Simulation summary

formula	symmetry	case	functional	theoretical VBM–CBM gap [eV]	measured
3R beta-CuCNS	-	-	M11-L	2.0	band gap = 3.6 eV (beta, hexagonal (rhombohedral), powder, UV-visible absorption)
tetragonal Sc$_2$FeGa$_4$Sn$_2$	I4/mmm	-0.75% (001) biaxial strain	PBEsol+DMFT	0.0	-
Tl4AsP3S8Se8	C2	-	HSE06	1.8	-
trigonal NaMgYI$_6$	P312	-	HSE06	4.0	-
orthorhombic C$_3$H$_3$BrO$_2$	Cmc2$_1$	at p = 1 GPa	OFR2	3.0	-
Sc2In3YSb6	P3m1	-	MGGAC	0.0	-
tetragonal Pd$_8$Tl	I4/mmm	lattice parameters set to Pd$_8$Al values	optB88-vdW	0.0	-
orthorhombic LaSnAgN	Cmcm	-	OFR2	0.0	-
trigonal Ge$_3$S$_2$Te$_4$	P3m1	at p = 1 GPa	HSE06	0.0	-
cubic NbRh$_7$	Fm-3m	-	PBEsol+DMFT	0.0	-
SrSnHf2O6	R3	-	v2-sregTM	3.1	-
trigonal Cs$_2$La$_2$TeSe$_3$	P3m1	+3% equibiaxial strain in (11-20), other strain components zero	PBE0	3.0	-